Computed values

DFT-LDA predicts that Br3 Cl3 Ge2 Tl2 [P-4m2, No. 115] has a lowest optical phonon frequency at Γ (imaginary shown as negative) of -86.76 1/cm. GLLB-SC predicts that Ge4 S2 Se1 Te1 [Pm, No. 6] ((001)-plane biaxial strain: +1%) has a calculated direct band gap of 1.249 eV. DFT (PBEsol) gives ordered MgS<sub>0.5</sub>Se<sub>0.5</sub> [P-4m2, No. 115] (-1% strain applied along the [110] axis) a V/N of 24.2 Å3/atom. DFT (PBEsol) predicts that As1 Ce2 N1 [P3m1, No. 156] has an E<sub>form</sub> of -0.87 eV atom⁻¹. DFT-LDA predicts that Ga3 Te4 [Fd-3m, No. 227] has a V/N of 27.8 Å3/atom. PBEsol+D3(BJ) gives In4AlP5 [Cm] (-1.5% uniaxial strain along [010]) a calculated band gap of 1.11 eV. As measured, Al0.2In0.8P (P63mc) has a band gap of 1.8 eV (nanostructure, 300 K, broad cathodoluminescence peak assigned to the shell). PET-OMAD-S (machine-learned potential) gives Ag1 Pd2 Sn1 [F-43m, No. 216] (remark: without LO-TO splitting) a highest Γ-point phonon frequency of 178 1/cm. SCAN predicts that monoclinic Nb6C5 [C2/m] (+4.5% biaxial strain in the (010) plane) has an average DOS within approximately ±0.4 eV of the Fermi level of 0.336 states/eV per atom. SevenNet-l3i5+D3(BJ) (machine-learned potential) gives As2 Cd1 Ge1 [I-42d, No. 122] (in the CdSiAs<sub>2</sub> lattice) (remark: without LO-TO splitting) a highest Γ-point phonon frequency of 264 1/cm. Measurements on As2 Cd1 Ge1 (I-42d) find a highest zone-centre phonon of 274 cm⁻¹ (at room temperature, by Raman scattering, on a slice of an ingot). DFT (PBEsol) gives Mn1 Nb1 [Cmmm, No. 65] (remark: doubtful) a unit-cell parameter c of 4.043 Å. PET-OMAD-S (machine-learned potential) gives Cd1 S1 Se1 Zn1 [R3m, No. 160] a compression modulus of 61 GPa. DFT (PBE) predicts that C1 Hf3 Mo3 N5 [P2/m, No. 10] (in the Hf<sub>3</sub>Zr<sub>3</sub>CN<sub>5</sub> lattice) has an average DOS within approximately ±0.4 eV of the Fermi level of 0.447 states/eV per atom. HSE06@PBE gives ordered MoTe<sub>1.75</sub>S<sub>0.25</sub> [Cm, No. 8] a calculated band gap of 0.96 eV. DFT (PBE) gives Al3 As7 Ga4 [Cm, No. 8] (ordered Cm structure with 48% unlike-atom pairs) an E<sub>form</sub> of -0.40 eV atom⁻¹. MACE-MPA-0 (machine-learned potential) predicts that Co4 Mn1 Ni3 [P-4m2, No. 115] (under uniaxial strain of +2% in the [001] direction, other dimensions fixed) has an elastic strain energy of 3.736 meV atom⁻¹ and a σ (uniaxial, tension positive) of 5.304 GPa. r2SCAN meta-GGA gives Ni [Fm-3m] a V/N of 10.5 Å3/atom. Measurements on it find a volume of 10.94 Å³/atom (diffraction). SevenNet-0 (machine-learned potential) gives C4 Sr1 Zr1 [C2/m, No. 12] a lowest optical phonon frequency at Γ (imaginary shown as negative) of 101.9 1/cm. DFT-LDA predicts that Cd1 O2 Sn1 [Pmm2, No. 25] (remark: doubtful: it includes the strain energy of another functional's geometry) has an E<sub>form</sub> of -1.06 eV atom⁻¹. PET-MAD-S 1.6 (machine-learned potential) gives Ru2 Ti1 W1 [P4/mmm, No. 123] a lowest optical phonon frequency at Γ (imaginary shown as negative) of 111.4 1/cm. HSE06@PBE predicts that Hf3SiO8 [Immm] (-2.25% biaxial strain in the (100) plane) has a calculated direct band gap of 4.652 eV. DFT (PBEsol) predicts that Ga1 S6 Ti2 Tl1 [Pmm2, No. 25] has a lattice parameter a of 4.784 Å, a cell parameter along the b axis of 9.418 Å, a unit-cell parameter c of 5.049 Å, a theoretical density of 4.104 g cm⁻³, a mean nearest-neighbor separation of 2.330 Å and a minimum first-shell distance around Ti of 2.128 Å. r2SCAN meta-GGA gives TiAl [Cmcm] a V/N of 16.3 Å3/atom. HSE06@PBE predicts that farringtonite Mg3P2O8 [P21/c] (+1.5% shear strain between [100] and [010]) has a calculated direct band gap of 6.942 eV. SCAN gives β-quartz SiO<sub>2</sub> ((10-10)-plane biaxial strain: -0.75%) (remark: doubtful) a harmonic average of the effective mass of holes over crystal directions of 2.434 m_0.